Calculated properties

- tetragonal lanthanum iridium tin silicide (La2Ir4SnSi3) (P-4m2, no. 115): r2SCAN Drude plasma frequency 3.77 eV, rms electron group velocity at EF 4.90 ×10⁵ m/s, figure of merit ρ0λ 18.2 ×10⁻¹⁶ Ω m², lowest free-carrier plasma energy 2.23 eV, largest intraband plasma frequency 4.34 eV, ρλ product along the best axis 14.2 ×10⁻¹⁶ Ω m²
- hexagonal Ca(SH)Br (P63mc, no. 186): r²SCAN+rVV10 shifted to the HSE06 gap n∞ 1.80, high-frequency dielectric constant 3.24, optical constant n at 589 nm 1.84, long-wavelength birefringence 0.017, Δn at 589 nm 0.022, νd 31
- Pd2AuZn5 (I4/mmm): r2SCAN density of states at the Fermi energy including spin-orbit interaction 0.29 per eV per atom
- orthorhombic LaCo2Al5 intermetallic (Immm, no. 71): r2SCAN λ at the reflectance dip 560 nm, reflectance at the dip 46 %
- SrRhAuGa2 (P4/nmm): r2SCAN bare intraband plasma frequency ħω_p 4.54 eV, lowest bare plasma energy over all polarisations 3.95 eV, ħω of the lowest plasmon 12.44 eV, negative of the ratio of the real to the imaginary part of the permittivity at 633 nm 0.42, solar-weighted absorptance of an optically thick sample 36 %, T_lum (film thickness 10 nm) 26 %
- trigonal nickel aluminum selenide (Ni2Al2Se5) (P-3m1, no. 164): r²SCAN+rVV10 abs(CQ) for Al 8.24 MHz, Al NQR frequency ν_NQR (highest line) 2.47 MHz
- trigonal manganese gallium sulfide (Mn2Ga2S5) (P-3m1, no. 164): r²SCAN+rVV10 band gap pressure coefficient 49.0 meV/GPa, calculated band gap volume deformation potential -2.15 eV, calculated dE_g^dir/d ln V -2.33 eV, slope of ln(magnetic moment) vs. ln(volume) 0.11, bulk modulus −V(∂P/∂V) 44.0 GPa
- orthorhombic Zr3RhAl3 intermetallic (Cmcm, no. 63): r2SCAN lightness in the CIE L*a*b* color space 76, a* value -1, CIELAB b* 6, chroma C* 6
- Cs3KMg2F9 (P-3m1): r2SCAN magnetization M 0.07 μB per atom
- monoclinic SiO2 (silica) (P21/c, no. 14): r2SCAN volume per atom 14.1 Å³ per atom; vs observed: SiO2 (P3221): volume = 13.03 Å³/atom (diffraction)
- monoclinic C12H10Cl2N4Zn (C2/c, no. 15): r²SCAN+rVV10 VB1–VB2 splitting 0.00 eV
- orthorhombic Y4Ni3Ag intermetallic (Pmm2, no. 25): r2SCAN D(EF) 0.71 per eV per atom